{"compound": "Cu2BeGeS4", "space_group": "I-4", "system": "temperature: 300", "method": "r²SCAN", "lattice thermal conductivity along c at 300 K by the Boltzmann equation in r2SCAN [W/(m K)]": 8.31}
{"compound": "Pt3Ga7 intermetallic", "space_group": "Im-3m", "system": "(110) face", "method": "r²SCAN", "work function [eV]": 4.30}
{"compound": "Cd3Ga2Si2P4S4", "space_group": "P-4", "method": "Meep, on r2SCAN with the gap of HSE06", "efficiency of a flat lens's zone at 633 nm [%]": 76}
{"compound": "Ti3Nb2N4 (titanium niobium nitride)", "space_group": "P-3m1", "system": "spin-orbit: if heavy", "method": "r²SCAN", "phonon-limited resistivity at 300 K along the best direction in r2SCAN, with any correction for spin-orbit coupling [μΩ cm]": 30.23, "ratio of the highest to the lowest resistivity by direction in r2SCAN, with any correction for spin-orbit coupling": 1.16, "phonon-limited resistivity at 77 K by Ziman's formula [μΩ cm]": 2.80, "rise of the phonon-limited resistivity with temperature at 300 K in r2SCAN, with any correction for spin-orbit coupling [% per K]": 0.423, "Drude lifetime of the electrons at 300 K in r2SCAN, with any correction for spin-orbit coupling [fs]": 6.0, "plasma energy in r2SCAN, with any correction for spin-orbit coupling [eV]": 5.09}
{"compound": "CsBaSb (cesium barium antimonide)", "space_group": "Pnma", "system": "(001) face", "method": "r²SCAN", "surface energy [J/m2]": 0.34}
{"compound": "MgAl3GeN5", "space_group": "P21", "method": "r²SCAN", "least principal strain coefficient in a field along the polar axis [pC/N]": -2.4, "largest coupling of a shear thickness vibration [%]": 6.2, "largest transverse coefficient e31,f of a clamped film [C/m²]": 1.00, "largest harvesting figure e31,f²/ε [GPa]": 11.5}
{"compound": "Pb4La4Ti7O24 (lead lanthanum titanium oxide)", "space_group": "Cmce", "system": "(021) face", "method": "r²SCAN", "remark": "may be polar", "surface energy [J/m2]": 1.56}
{"compound": "Na4WO5 (sodium tungsten oxide)", "space_group": "P-1", "method": "r²SCAN", "net moment [μB/atom]": 0.00}
{"compound": "Ga3AlN4 (gallium aluminum nitride)", "space_group": "P-43m", "method": "HSE06", "calculated least direct gap [eV]": 3.63, "calculated band gap with spin-orbit coupling [eV]": 3.63, "density [g/cm³]": 5.45, "energy above competing phases [meV/atom]": 15, "measured": "Al0.25Ga0.75N (alloy, amorphous): optical gap = 4.1 eV (film, from transmission cutoff near 300 nm, UV-visible transmission); Ga3AlN4 (alloy, P63mc): band gap = 3.95 eV (film, 106 nm, 300 K, spectroscopic ellipsometry)"}
{"compound": "Ta2Os4ZnSn intermetallic", "space_group": "P4/mmm", "system": "(112) face", "method": "r²SCAN", "surface energy [J/m2]": 2.53}
{"compound": "Rb2Li2Mg3H3F7", "space_group": "I4mm", "method": "HSE06", "calculated band gap [eV]": 7.46}
{"compound": "chalcopyrite AgGaTe2", "method": "HSE06", "calculated least direct gap [eV]": 1.18, "calculated band gap with spin-orbit coupling [eV]": 0.96, "measured": "band gap = 1.32 eV, band gap = 1.32 eV (chalcopyrite, 300 K)"}
{"compound": "Ta3Ga", "space_group": "Pm-3n", "method": "r²SCAN", "energy of formation [eV/atom]": -0.12}
{"compound": "CaMnAlF7 (calcium manganese aluminum fluoride)", "space_group": "P2/m", "system": "(011) face", "method": "r2SCAN+U", "surface energy [J/m2]": 0.43}
{"compound": "Zn2TaN3", "space_group": "Imm2", "system": "gap: HSE06, wavelength: 589, thickness: 500", "method": "r2SCAN with independent particles and HSE06's gap, at long wavelengths", "long-wave refractive index by independent particles": 2.47, "long-wave birefringence by independent particles": 0.119}
{"compound": "BiIrSe (bismuth iridium selenide)", "space_group": "P213", "system": "(100) face", "method": "r²SCAN", "surface energy [J/m2]": 0.97}